formula; symmetry; case; theory; volume [Å³/atom]; experimental value
Rb₂Pt₃Se₄; Fmmm, #69; -; HSE06; 28.6; -
CsRbSn2; C2/c; -; r2SCAN; 47.0; -
Rb₂Ti₃F₁₄; P6̄, #174; -; r2SCAN+U; 17.4; -
Ag₂Ga₃Cl₁₃; Cm, #8; -; r2SCAN+rVV10; 27.4; -
Zr₃ON₃Br; Cmcm, #63; -; r2SCAN+rVV10; 15.1; -
NaAlSe2; I4/mcm; -; PBE; 23.6; NaAlSe2 (C2/c): volume = 24.88 Å³/atom (diffraction)
BaRh₂P₂; I4/mmm, #139; -; r2SCAN+rVV10; 19.6; -
CoBrCl; Pna2₁, #33; -; r2SCAN+U; 28.6; -
TaTe3; P63/mcm; -; r2SCAN+rVV10; 29.8; -
Co₆AlB₆; Cmmm, #65; -; r2SCAN; 8.1; -
PtCrO₄; Cmmm, #65; -; r2SCAN+U; 10.3; -
lutetium orthoaluminate (LuAlO₃); P6₃cm, #185; -; HSE06; 11.2; -
double perovskite Cs₂TlAgBr₆; -; -; r2SCAN; 34.7; -
Nb4Rh5As5; I-4; -; r2SCAN; 18.4; -
Zr6RuPd2; I4/mcm; -; r2SCAN; 20.1; -
Bi₃GaTe₃Cl₆; P31m, #157; NM calculation; r2SCAN+D4; 34.2; -
disodium peroxide (Na₂O₂); P6₃/mmc, #194; -; PBE; 12.9; Na2O2 (P-62m): volume = 12.48 Å³/atom (diffraction)
TlNO2; C2/c; -; r2SCAN; 20.6; -
RbPdAuCl₄; P1̄, #2; -; r2SCAN; 27.9; -
Tl₃PaSe₄; I4̄3m, #217; -; r2SCAN+rVV10; 30.6; -
calcium metaplumbate (CaPbO₃); Pnma, #62; -; r2SCANh; 13.5; -
Be₃Se₂S; Cmc2₁, #36; -; HSEsol; 15.8; -
Ti₆Os₂Zn; Fmmm, #69; -; r2SCAN+rVV10; 15.3; -
ZnAuGaO₃; R3m, #160; -; r2SCAN; 12.0; -
Mg₃Nb₆O₁₁; P3̄m1, #164; -; r2SCAN; 11.8; volume = 11.80 Å³/atom (diffraction)
Ag2SrSnSe4; I222; -; HSE06; 27.5; -
TlVF3; Pm-3m; -; r2SCAN+U; 14.7; -
divanadium phosphide (V₂P); Pmmn, #59; -; PBEsol; 12.3; -
BiPO4; I41/amd; -; r2SCAN+rVV10; 12.9; BiPO4 (P21/m): volume = 13.44 Å³/atom (diffraction)
VIBr; Pna2₁, #33; -; r2SCAN; 28.3; -
Ba₂TaMoO₆; P4/mmm, #123; -; r2SCAN; 13.7; -
NaBiTc2O6; R3; -; r2SCAN; 12.0; -